Crystal	Space group	System	Theory	Average volume per atom [Å³ per atom]	experiment
MoSSe	P6₃mc, hexagonal	+2.4% (0001) biaxial strain	MACE-MPA-0+D3(BJ) (machine-learned potential)	19.5	-
Pb6SnSe7	I4/mmm	-	DFT-PBE	29.7	-
TiO₂-II	Pbcn, orthorhombic	-1.5% axial strain in the [001] direction	rigid-ion Morse (force field)	10.4	unstrained TiO2 (P42/mnm): volume 10.41 Å³/atom (diffraction)
W3O8	Cmmm	-	DFT-PBE	11.7	-